Calculated properties

MGGAC gives VAl (space group Cmcm) a DOS within ~0.2 eV of EF of 0.534 states/eV per atom and an average vF of 3.240 10⁵ m/s. DFT-r2SCAN predicts that Cu2AuPtPd (space group Cm, No. 8) (at 5 GPa) has a DOS within ~0.2 eV of EF of 0.384 states/eV per atom. DFT-r2SCAN gives RbCs2AsF6 (space group Fm-3m, No. 225) (+1.6% uniaxial strain along [110], other dimensions held) a lowest ω_opt(Γ) (< 0 if imaginary) of -79.85 1/cm. SevenNet-0 (machine-learned potential) gives GaZnNb4C2 (space group P-6m2, No. 187) a modulus of rigidity (Hill average) of 49.68 GPa, an E_VRH of 133.9 GPa, a C11 of 204.9 GPa, a C12 of 108.2 GPa, a C13 of 122.0 GPa and a C33 of 202.5 GPa. DD-RSH-CAM gives ZnTe (+1.2% uniaxial strain along [001]) a calculated Eg (direct) of 2.365 eV. In experiments on unstrained ZnTe (zinc blende, F-43m), the band gap is 2.25 eV. DFT-r2SCAN gives GaTlLi2Te4 (space group I-4, No. 82) (+2% uniaxial strain along [001], other dimensions held) (remark: without LO-TO splitting) a highest-frequency Γ mode without LO–TO splitting of 317 1/cm. DFT-HSE06 gives Cu4BaSb2 (space group Cmmm, No. 65) a calculated band-gap energy of 0.00 eV. DFT-HSE06 gives Zn3Cu2Pt (space group P4/mmm, No. 123) (on the lattice of PtAu2Zn3) a DOS within ~0.2 eV of EF of 0.206 states/eV per atom. SG4 gives Au2Ba5O8 (space group I4/mmm, No. 139) a reciprocal of the direction-averaged inverse hole effective mass of 1.730 mₑ. HISS+SOC predicts that Ca2NaRbAsSb (space group P4mm, No. 99) has a calculated band-gap energy of 1.61 eV. DFT-HSE06 gives Au3Li3HF5 (space group Cm, No. 8) an atomic volume of 12.4 Å³/atom. DFT-HSE06 predicts that Al2Ga2P3As (space group P3m1, No. 156) has an atomic volume of 21.1 Å³/atom. vdW-DF-C09 predicts that Al2Cu2Pd2TiHf (space group P-4m2, No. 115) (remark: doubtful: it includes the strain energy of another functional's geometry) has a formation energy from the elements of -0.56 eV atom⁻¹. SevenNet-l3i5 (machine-learned potential) gives TiZrSi2 (space group P2_1/m, No. 11) a lowest ω_opt(Γ) (< 0 if imaginary) of 142.6 1/cm. DFT (LDA) predicts that TaNbAu2 (space group P4/mmm) has an atomic volume of 16.7 Å³/atom. DFT-r2SCAN predicts that beta-TiAl2O5 (space group Cmcm, No. 63) (+2.4% uniaxial strain along [010]) has a total energy per atom referenced to zero strain of 5.178 meV atom⁻¹ and a uniaxial stress σ (positive in tension) of 6.781 GPa. DFT-r2SCAN predicts that Ni2Co2Ru (space group R-3m, No. 166) (-0.8% biaxial strain in the (0001) plane) has a lowest ω_opt(Γ) (< 0 if imaginary) of 81.98 1/cm. DFT-PBEsol gives LuCaS2 (space group P6_3/mmc, No. 194) (remark: without LO-TO splitting) a highest-frequency Γ mode without LO–TO splitting of 307 1/cm. PBEsol+D3(BJ) predicts that Ba3BPO3 (space group P6_3/mmc, No. 194) has an atomic volume of 20.9 Å³/atom. Experimentally, it has a volume of 22.13 Å³/atom (diffraction). DFT-r2SCAN predicts that TaSrNO2 (space group Ima2, No. 46) has an electron band mass of 0.48 mₑ. DFT-r2SCAN gives Mg3SSe2 (space group P3m1, No. 156) a theoretical density of 2.905 g/cc, a mean nearest-neighbour distance of 2.513 angstrom, a unit-cell parameter a of 4.157 angstrom, a cell length c of 20.09 angstrom and a mean distance d_avg of the 4 nearest atoms from the Mg site of 2.535 angstrom. PET-OMat-S (machine-learned potential) gives Cu7Ni (space group Fm-3m, No. 225) a modulus of rigidity (Hill average) of 55.61 GPa, an E_VRH of 148.7 GPa, a C11 of 190.4 GPa, a C12 of 133.0 GPa, a C44 of 86.48 GPa and a ν_VRH of 0.337. MACE-MPA-0 (machine-learned potential) predicts that Al5N2SbP2 (space group Cm, No. 8) has a Debye temperature from elastic wave velocities of 443.6 K. DFT (LDA) gives VK3O4 (space group Imm2, No. 44) a reciprocal of the direction-averaged inverse hole effective mass of 2.558 mₑ.